First-principles data

With DFT-PBEsol, we obtain for ilmenite-type LiO3Ta in R-3 a lattice constant a of 5.209 Å, a lattice constant c of 14.21 Å, a density of 7.037 g/cm³ and a mean distance to the nearest neighbour of 1.960 Å. Measurements on LiO3Ta (3m, R3c) find a density of 7.45 g/cm³ (single crystal). With HSE06@PBE, we obtain for rhombohedral O3SiZn in R32 (+4.5% strain along the [11-20] axis, no transverse cell relaxation) a calculated band gap of 4.7 eV. Calculations on cubic O3SnZr in Pm-3m (initial space group: Pm-3m) with DFT (r2SCAN) yield a volume of 14 Å³ per atom. Calculations on monoclinic OTi in C2/m with DFT-PBE yield a volume of 11 Å³ per atom. As measured, OTi (C2/m) has a volume of 10.80 Å³/atom (diffraction). With MACE-MPA-0 (machine-learned potential), we obtain for rocksalt InN a shear modulus (Hill average) of 94.09 GPa, a Young's modulus (Hill average) of 238.5 GPa, an elastic constant C11 of 275.2 GPa, an elastic constant C12 of 118.7 GPa, an elastic constant C44 of 106.4 GPa and a Poisson's ratio (Hill average) of 0.267. With DFT-PBE, we obtain for cubic HfOS in P213 a bulk modulus of 143 GPa. Calculations on Mn3Ge in P63/mmc with DFT-PBEsol yield a net magnetic moment of 1.1 μB per atom. Experimentally, Mn3Ge (D0_22, I4/mmm) has a saturation moment per atom of 0.23 μB (298 K, composition Mn3.4Ge). With RPBE, we obtain for orthorhombic WZr in Cmmm a transverse speed of sound in a polycrystal of 2.001 km/s and an elastic Debye temperature of 251.9 K. Calculations on monoclinic Ge4O12TiZr in C2 with MACE-MPA-0 (machine-learned potential) yield a shear modulus (Hill average) of 41.33 GPa, a Young's modulus (Hill average) of 105.6 GPa, a Poisson's ratio (Hill average) of 0.277, a longitudinal speed of sound in a polycrystal of 5.741 km/s, a transverse speed of sound in a polycrystal of 3.187 km/s and an elastic Debye temperature of 437.5 K. Calculations on orthorhombic O5SbTa in Pmma with DFT-PBEsol yield a lowest optical phonon at the zone centre (negative if imaginary) of -59.15 cm⁻¹. With PET-MAD-S 1.6 (machine-learned potential), we obtain for trigonal GePt in P-3m1 a formation energy of -0.1 eV per atom. Measurements on GePt (Pnma) find a formation enthalpy of -90.79 kJ/mol, or -0.4705 eV/atom (direct synthesis calorimetry). With PET-OMat-S (machine-learned potential), we obtain for trigonal Fe2MnNi9 in P-3m1 a lowest optical phonon at the zone centre (negative if imaginary) of 122.8 cm⁻¹. With DFT-PBEsol, we obtain for tetragonal Ca2NbO6Sc in P4/mmm (P = 4.5 GPa) a volume of 12 Å³ per atom. Calculations on rhombohedral NbSTe in R3m with r2SCAN+D3(BJ) yield a formation energy of -0.9 eV per atom. With PW91, we obtain for MoRu2Co3 in P3m1 a density of states within about 0.2 eV of the Fermi level of 1.162 states/eV per atom, a spin polarisation near the Fermi level of -3.60 % and a largest spin moment on one atom of 1.238 μB. With Stillinger-Weber (force field), we obtain for Cd4Se2STe in Pmm2 (-1.5% uniaxial strain along [100]) a volume of 28 Å³ per atom. Calculations on tetragonal AgCsF3 in I4/mcm (biaxially strained by +2.4% in the (001) plane) with DFT (r2SCAN) yield a lattice constant a of 6.486 Å, a lattice constant c of 8.572 Å, a density of 5.485 g/cm³, a mean distance to the nearest neighbour of 2.311 Å, a shortest distance from Cs to its first shell of neighbours of 3.145 Å and a longest distance from Cs to its first shell of neighbours of 3.243 Å. In experiments on unstrained AgCsF3 (I4/mcm), a = 6.489, c = 8.52 Å (diffraction). With r2SCAN+rVV10, we obtain for tetragonal MoO12W3 in I4mm (biaxially strained by +2.4% in the (001) plane) (remark: doubtful) a hole mass (harmonic mean over directions) of 1.741 m_e. With DFT-PBEsol, we obtain for monoclinic Co2FePt in P2/m a volume of 12 Å³ per atom. With PBE0@PBE, we obtain for tetragonal MgO6Sn5 in P4mm a calculated band gap of 1.5 eV. Calculations on InGa2ScN4 in P-42m (-1% uniaxial strain along [100]) with MACE-MPA-0 (machine-learned potential) yield a volume of 13 Å³ per atom. Calculations on Sn3Si in P-4m2 with SevenNet-0 (machine-learned potential) yield an elastic constant C44 of 16.52 GPa, a Poisson's ratio (Hill average) of 0.362, a Vickers hardness (empirical estimate) of 2.202 GPa, a longitudinal speed of sound in a polycrystal of 3.666 km/s, a transverse speed of sound in a polycrystal of 1.703 km/s and an elastic Debye temperature of 180.4 K. With GW (G0W0@PBE), we obtain for Sc3AlN4 in P-43m (+1.5% uniaxial strain along [110]) a calculated smallest direct gap of 3.460 eV. With PET-OMAD-S (machine-learned potential), we obtain for rhombohedral HgO2Zn in R3m (remark: without LO-TO splitting) a highest zone-center phonon frequency of 544 cm⁻¹. Calculations on Ca3TiCAs2 in P-6m2 with DFT-PBE (remark: not the ground state) yield a formation energy of -0.4 eV per atom. With PBE+SOC, we obtain for tetragonal O3SrTi in P4mm (P = 5 GPa) a volume of 12 Å³ per atom. When O3SrTi (Pm-3m) at ambient pressure is measured, the volume is 11.91 Å³/atom (diffraction). With DFT (r2SCAN), we obtain for Ba3HfTi2O9 in P4/mmm (remark: doubtful: it includes the strain energy of another functional's geometry) a formation energy of -3.5 eV per atom. With PET-MAD-S 1.6 (machine-learned potential), we obtain for orthorhombic CN2NbTi2 in Immm a formation energy of -1.5 eV per atom. Calculations on orthorhombic HfSi4TiW2 in Pmm2 with DFT-PBE yield a volume of 16 Å³ per atom. With DFT (r2SCAN), we obtain for trigonal AlC2NbTi2 in P3m1 a calculated band gap of 0.0 eV. With Tersoff (force field), we obtain for orthorhombic GeSi3 in Pmn21 (biaxially strained by +0.75% in the (001) plane) a lowest optical phonon at the zone centre (negative if imaginary) of 134.3 cm⁻¹. Calculations on Sr3TiRuO7 in I4mm (-1.5% biaxial strain in the (110) plane) with SevenNet-l3i5 (machine-learned potential) yield a volume of 13 Å³ per atom.